DFT results

compound & symmetry & method & average volume per atom [Å³ per atom] & experimental value \\
\hline
Hf2TaMoC4 & R-3m & r2SCAN meta-GGA & 11.5 & - \\
CsSbF$_{6}$ & R$\bar{3}$, #148 & r2SCAN meta-GGA & 18.1 & volume = 18.62 Å³/atom (diffraction) \\
Sn$_{3}$Ta$_{2}$S$_{4}$ (tin tantalum sulfide) & R$\bar{3}$m, #166 & vdW-DF3-opt2 & 21.6 & - \\
CsBa$_{6}$TiRu$_{4}$O$_{18}$ & P3m1, #156 & r2SCAN+rVV10 & 14.9 & - \\